{"compound": "Li3Mg5PbBi3", "space_group": "R3m", "system": "(10-14) surface", "method": "DFT (r2SCAN)", "surface energy γ [J m-2]": 0.44}
{"compound": "α-sodium disilicate", "method": "DFT (r2SCAN)", "total magnetic moment per atom [μB/atom]": 0.00}
{"compound": "Ag1 Hf7 O16 Sr1", "space_group": "P1, #1", "method": "DFT (r2SCAN)", "remark": "the magnetic order is undecided", "total magnetic moment per atom [μB/atom]": 0.04}
{"compound": "La2W3O12 (lanthanum(III) tungstate)", "space_group": "C2/c, #15", "method": "DD-RSH-CAM", "calculated electronic band gap from the dielectric-dependent range-separated hybrid DD-RSH-CAM [eV]": 6.94}
{"compound": "Ti3NbC4", "space_group": "Cmmm", "method": "r²SCAN+rVV10", "total magnetic moment per atom [μB/atom]": 0.00}
{"compound": "BaTa2O6 (barium metatantalate)", "space_group": "Pbam, #55", "method": "r²SCAN, without spin-orbit coupling, averaged at 300 K, over all directions", "avg. m_h* [m0]": 2.22}
{"compound": "As2 La1 Li3(01-11) slab", "space_group": "P-3m1, #164", "method": "DFT (r2SCAN)", "surface energy γ [J m-2]": 0.63}
{"compound": "Cd3 Cs2 Te4", "space_group": "Ibam, #72", "method": "r²SCAN+rVV10", "bulk modulus [GPa]": 20}
{"compound": "N11 Nd3 Si6", "space_group": "P4bm, #100", "method": "DFT (r2SCAN)", "mass density [g/cc]": 5.08, "energy relative to competing phases [meV/atom]": -48}
{"compound": "orthorhombic magnesium germanium nitride", "space_group": "Pna21, #33", "method": "r²SCAN+rVV10", "average volume per atom [Å³ per atom]": 11.7}
{"compound": "α-MgH2", "space_group": "P42/mnm", "method": "DFT (r2SCAN)", "mass density [g/cc]": 1.45, "cohesion energy [eV/atom]": 2.39, "measured": "density = 1.42 g/cm³ (β, rutile type, calculated from unit cell), cohesive energy = 658.3 kJ/mol (enthalpy of atomisation at 298 K)"}
{"compound": "Al3 Cu2 Th1", "space_group": "P6/mmm, #191", "method": "DFT (r2SCAN)", "mass density [g/cc]": 7.11, "energy relative to competing phases [meV/atom]": -8, "cohesion energy [eV/atom]": 4.54, "DOS at E_F [per eV per atom]": 0.35}
{"compound": "NaNbO3 (sodium niobate)", "space_group": "Pmc21, #26", "system": "(011) facet", "method": "r²SCAN+rVV10", "surface energy γ [J m-2]": 1.05}
{"compound": "C2 Hf1 Ta1", "space_group": "P4/mmm, #123", "method": "DFT (r2SCAN)", "mass density [g/cc]": 13.59, "energy relative to competing phases [meV/atom]": 27, "cohesion energy [eV/atom]": 8.29, "DOS at E_F [per eV per atom]": 0.26, "measured": "Ta0.5Hf0.5C (alloy, rock salt, Fm-3m): density = 13.6 g/cm³ (X-ray diffraction)"}
{"compound": "TiTa6W5", "space_group": "Immm", "system": "(100) surface", "method": "r²SCAN+rVV10", "work function [eV]": 4.90}
{"compound": "Li2CdGeO4", "space_group": "Pmn21", "method": "r²SCAN+rVV10", "shear elastic modulus [GPa]": 37, "E [GPa]": 97}
{"compound": "cubic yttrium oxide", "system": "no spin", "method": "r²SCAN+rVV10", "heat of formation [eV/atom]": -3.92, "measured": "Y2O3 (Ia-3): formation enthalpy = -1906.7 kJ/mol, or -3.9523 eV/atom"}
{"compound": "alpha-Y2TiO5", "method": "r²SCAN+rVV10", "mass density [g/cc]": 4.78, "energy relative to competing phases [meV/atom]": -12, "cohesion energy [eV/atom]": 7.27}
{"compound": "zinc-blende InP", "space_group": "F-43m", "system": "V on In's site", "method": "the study of a defect (r²SCAN, against HSE06's band edges)", "defect formation enthalpy at mid-gap E_F under the growth conditions most favourable to the defect [eV]": 1.41}
{"compound": "Ba2 In1 Se5 Y1", "space_group": "Cmc21, #36", "method": "py-sc-fermi, on r²SCAN+rVV10's energies with HSE06's band edges", "log₁₀ N_D (dissolved donors, cm⁻³)": 18.9, "log₁₀(n_e/cm⁻³) at 300 K": 17.1, "E_C − E_F at 300 K [eV]": 0.09}
{"compound": "Li2FeI4", "space_group": "Pnma", "method": "r²SCAN+rVV10", "calculated bandgap [eV]": 0.74}
{"compound": "GaAl4Sb5", "space_group": "R3m", "method": "DFT (r2SCAN)", "heat of formation [eV/atom]": -0.26}
{"compound": "As1 Ga1 N4 Zn2", "space_group": "I-4, #82", "method": "hybrid DFT (HSE06)", "minimum vertical separation between the two lowest conduction bands near the CBM (HSE06, up to 5 eV) [eV]": 1.44}
{"compound": "open-framework Si (Si24)", "space_group": "Cmcm", "method": "DFT (r2SCAN)", "average volume per atom [Å³ per atom]": 21.7, "measured": "Si (Fd-3m): volume = 20.02 Å³/atom (diffraction)"}